Calculated properties

Crystal; Symmetry; System; Functional; Remark; Result; measured
cubic Ni3Si(111); Pm-3m; 8.0 Å film; DFT-PBE; -; calculated E_g 0.0 eV; bulk Ni3Si (Pm-3m): band gap = 0 eV (metallic, no gap)
stishovite (SiO2); P42/mnm; (100) surface, 8.5 Å film; DFT-PBE; -; ionisation energy 8.6 eV; SiO2 (amorphous): ionisation energy = 9.4 eV
orthorhombic Bi2Se3; Pnma; -; PET-OMat-S (machine-learned potential); -; heat of formation -0.4 eV atom⁻¹; Bi2Se3 (R-3m): formation enthalpy = -139.6 kJ/mol (powder, 298 K, EMF of concentration cells)
AuCu3-type LaPd3(111); -; 4.9 Å film; DFT-PBE; -; work function Φ 3.4 eV; -
rock-salt InN(001); Fm-3m; 7.0 Å film; DFT-PBEsol; doubtful; work function Φ 4.3 eV; -
ZrTiSi4; Amm2; -; DFT-PBEsol; -; "unit-cell parameter a 3.607 angstrom; cell parameter along the b axis 3.593 angstrom; unit-cell parameter c 14.02 angstrom"; -
hexagonal Tl2VCS; P-6m2; -; DFT-r2SCAN; -; heat of formation 0.1 eV atom⁻¹; -
ordered GaSe0.5S0.5; -; 2D slab; DFT (LDA); doubtful; EA 4.0 eV; -
D019 MoCo3; -; -; DFT-r2SCAN; -; magnetization M 0.5 μ_B/atom; -
trigonal CoNi2Si6; P-3m1; Mn-on-Co substitution (Mn_{Co}), 1 in 4; DFT (LDA); doubtful: it includes the strain energy of another functional's geometry; substitution energy E_sub 1.0 eV; -
Ge2BiSbTe4Se; Cm; -; SevenNet-0 (machine-learned potential); -; volume 33 A^3/atom; -
β-Sn(100); I41/amd; 17.3 Å film; DFT (LDA); -; "average nearest-neighbor distance ⟨d_NN⟩ 2.946 angstrom; z_max − z_min of the slab's atomic positions 14.52 angstrom; shortest interatomic distance 2.946 angstrom"; -
monoclinic AlTaO4; P2/c; -; HSE06@PBE; -; calculated E_g^dir 5.674 eV; -
orthorhombic TiSi(010); Cmmm; 12.3 Å film; DFT-PBEsol; -; mean density of states in a window of roughly ±0.2 eV centred on E_F 0.701 states/eV per atom; -
Sr2CoReO6; I4/m; (100) surface, 5.6 Å film; DFT-PBE; not the ground state; largest on-site spin moment 1.975 Bohr magnetons; -
Al5P4As; R3m; neutral Al vacancy (site 2 of 5), 70-atom cell; DFT-PBE; doubtful: the moment doesn't fit the electron count, so bands are partly filled on this k-mesh; "total spin magnetic moment of the cell 1.211 Bohr magnetons; largest on-site spin moment 0.286 Bohr magnetons"; -
cubic Li15Si4; I-43d; neutral native Si interstitial (Si_{i}), 38-atom cell, Li-rich; DFT-PBEsol; -; E_f 1.2 eV; -
rhombohedral Al2CS(11-20); R3m; 10.4 Å film; HSE06@PBE; -; ionisation energy 5.3 eV; -
tetragonal MgPb3O4; I4mm; 2D slab, 2 layers; vdW-DF-C09; -; calculated E_g 2.4 eV; -
TlVC2; R3m; (11-20) surface, 5.2 Å film; DFT-PBE; -; EA 4.3 eV; -
cubic ZnHfF6; Fm-3m; Cr-on-Zn substitution (Cr_{Zn}), 1 in 4; PBE+U; -; "calculated width of the largest electronic gap close to E_F 3.054 eV; calculated HOMO-LUMO energy gap ΔE_HL 0.000 eV"; -
tetragonal ReNCl4; I4; neutral O interstitial (O_{i}), 24-atom cell, from the pure elements; DFT-r2SCAN; doubtful: it includes the strain energy of another functional's geometry; E_f 0.4 eV; -
rhombohedral GeSb2Te4; R3m; 2D slab, 1 layer; DFT-r2SCAN; doubtful; ionisation energy 5.2 eV; -
trigonal Al2GaB3N3P3(10-10); P31m; 4.8 Å film; CHGNet 0.3.0 (machine-learned potential); -; E_surf 0.6 J/m²; -
trigonal Ga3PAsSb; P3m1; -; DFT-PBE; -; mean density of states in a window of roughly ±0.2 eV centred on E_F 0.026 states/eV per atom; -
monoclinic BaZrAl4Si3Ge; Pm; -; MACE-MPA-0 (machine-learned potential); -; "G_Hill 33.38 GPa; VRH-averaged elastic modulus E 86.42 GPa; highest Gamma-point phonon wavenumber of the calculated cell 381.7 cm⁻¹; formation energy referenced to the P2/m phases of BaZrAl4Ge4 and BaZrAl4Si4 3.185 meV/atom; Poisson's ratio (Voigt–Reuss–Hill average) 0.294; longitudinal wave speed c_L in a polycrystal 5.441 km/s"; -
Pb4Zr2HfTiO12; Amm2; -; DFT-PBEsol; -; heat of formation -2.5 eV atom⁻¹; -
tetragonal HfO2(100); -; 5.4 Å film; HSE06@PBE; -; calculated E_g^dir 4.206 eV; bulk HfO2 (monoclinic, P21/c): smallest direct gap = 5.61 eV (powder, 300 K, diffuse reflectance)
rhombohedral PdPtTe2; R3m; Bi-on-Te substitution (Bi_{Te}) (next to 3 Pd), 1 in 14; PBE+D3(BJ); -; "unit-cell parameter a 3.989 angstrom; unit-cell parameter c 19.41 angstrom; ⟨d⟩ from the doped site to its 3 NNs 2.699 angstrom; ΔV/V (per-atom volumes) 0.374 %"; -
cubic Hf4C3N; Pm-3m; -; LAK; doubtful: the k-mesh, or the interpolation on it, may be too coarse; mean density of states in a window of roughly ±0.4 eV centred on E_F 0.167 states/eV per atom; -
trigonal Sb2S3; P-3m1; -; HSE06@PBE; -; calculated E_g^dir 0.732 eV; Sb2S3 (Pnma): smallest direct gap = 1.72 eV (single crystal, optical absorption)
orthorhombic Si3Ge2Sn(010); Imm2; 4.0 Å film, hydrogen-capped; DFT-PBEsol; -; "z_max − z_min of the non-H nuclei in the slab 2.131 angstrom; shortest distance between non-H atoms 2.373 angstrom"; -